Computed values

Crystal & Symmetry & Case & Method & Remark & Average volume per atom [Å^3/atom] & expt. \\
\hline
Pb$_{2}$AlTaO$_{6}$ & P4/mmm, #123 & - & DFT (LDA) & - & 12 & - \\
BaK$_{2}$S$_{2}$ & P$\bar{3}$m1, #164 & +0.5% uniaxial strain along [11-20] & PET-OMAD-S+D3(BJ) (machine-learned potential) & - & 30 & - \\
Mg$_{2}$Ni$_{3}$Ga & R$\bar{3}$m, #166 & +3% uniaxial strain along [1-100] & DFT (PBEsol) & - & 14 & - \\
Ti3P2S3 & P-62m & - & DFT (PBE) & - & 17 & - \\
Sn$_{3}$SeTe$_{2}$ & P$\bar{3}$m1, #164 & -1.5% biaxial strain in the (0001) plane & DFT (PBE) & - & 31 & - \\
TiRu$_{3}$O$_{8}$ & P2/m, #10 & - & MACE-MPA-0 (machine-learned potential) & - & 11 & - \\
In2AlPSb2 & P3m1 & - & PBE+D4 & - & 30 & - \\
W4Mo3 & Fmm2 & - & PET-MAD-S 1.6 (machine-learned potential) & - & 16 & - \\
Heusler LiAg2In & Fm-3m & - & optB88-vdW & - & 18 & volume = 17.72 Å³/atom (diffraction) \\
Au$_{2}$GeP$_{2}$ & Cmcm, #63 & - & DFT (r2SCAN) & - & 20 & - \\
CaHfO2S & P4/mmm & at 3 GPa & SevenNet-l3i5 (machine-learned potential) & - & 17 & - \\
ordered In$_{0.25}$Ga$_{0.75}$P & Cm, #8 & +1.2% biaxial strain in the (100) plane & DFT (PBE) & doubtful: the cell isn't fully relaxed & 23 & - \\